First-principles data

When Ag1 Au1 Se2 (space group No. 12) is calculated with r2SCAN+rVV10, the formation energy per atom is 0.0 eV atom⁻¹.
When zinc hydride (space group No. 64) is calculated with rev-vdW-DF2, the formation energy per atom is 0.3 eV atom⁻¹.
When nickel dichromate (space group No. 14) is calculated with r2SCAN+U, the formation energy per atom is -1.5 eV atom⁻¹.
We ran r²SCAN on Al1 Rh1 Ru1 Zr1 (space group No. 216) and found that its formation energy per atom is -1.0 eV atom⁻¹.
We ran r²SCAN on Bi1 La2 O12 V3 (space group No. 2) and found that its formation energy per atom is -2.9 eV atom⁻¹.
When ZrTiRu4Sn2 (space group P4/mmm) is calculated with r2SCAN+rVV10, the formation energy per atom is -0.7 eV atom⁻¹.
When orthorhombic perovskite SRO is calculated with r²SCAN, the formation energy per atom is -2.1 eV atom⁻¹.
We ran r2SCANh on rutile titanium dioxide (space group No. 136) and found that its formation energy per atom is -3.4 eV atom⁻¹. As measured, it has a formation enthalpy of -943.9 kJ/mol (298 K, CODATA review of thermochemical data).
We ran r²SCAN on Li8 Ni1 Pd3 Si4 (space group No. 215) and found that its formation energy per atom is -0.5 eV atom⁻¹.
When ordered SnAs₀.₂₅P₀.₇₅ (space group No. 147) is calculated with r2SCAN+rVV10, the formation energy per atom is -0.1 eV atom⁻¹.
When tetragonal WO3 (space group P4/ncc) is calculated with r2SCAN+U, the formation energy per atom is -2.2 eV atom⁻¹. Experiment gives WO3 (yellow, P21/c) a formation enthalpy of -200.8 kcal/mol, or -2.177 eV/atom (298 K).
We ran r2SCAN+rVV10 on tantalum oxide dichloride (space group No. 12) and found that its formation energy per atom is -2.2 eV atom⁻¹. Experimentally, TaOCl2 (phase not stated) has a formation enthalpy of -188 kcal/mol (298 K).
We ran r2SCAN+rVV10 on Bi1 La2 O2 (space group No. 139) and found that its formation energy per atom is -3.0 eV atom⁻¹.
We ran r²SCAN on Al3 Cu1 Se1 (space group No. 164) and found that its formation energy per atom is -0.3 eV atom⁻¹.
When Li5Ti8O16 (space group R-3m) is calculated with r²SCAN, the formation energy per atom is -3.0 eV atom⁻¹.
We ran r²SCAN on Cu2 P8 S7 Y16 (space group No. 164) and found that its formation energy per atom is -1.9 eV atom⁻¹.
We ran r²SCAN on N8 Sc5 Ti3 (space group No. 166) and found that its formation energy per atom is -2.1 eV atom⁻¹.
When Ge1 Te3 (space group No. 156) is calculated with r²SCAN, the formation energy per atom is 0.0 eV atom⁻¹.
We ran r²SCAN on barium tritelluride (space group No. 113) and found that its formation energy per atom is -1.1 eV atom⁻¹.
We ran r²SCAN on B6 Fe5 (space group No. 65) and found that its formation energy per atom is -0.2 eV atom⁻¹.
We ran r²SCAN on Be2 C2 Nb1 (space group No. 164) and found that its formation energy per atom is -0.4 eV atom⁻¹.
We ran r²SCAN on Mg2 N4 Ti1 W1 (space group No. 119) and found that its formation energy per atom is -1.1 eV atom⁻¹.
We ran GGA-PBEsol on Ba2 Ce1 Ge1 O6 (space group No. 225) and found that its formation energy per atom is -2.8 eV atom⁻¹.
When ordered TaGe₀.₂₅Si₁.₇₅ (space group No. 153) is calculated with r²SCAN, the formation energy per atom is -0.4 eV atom⁻¹.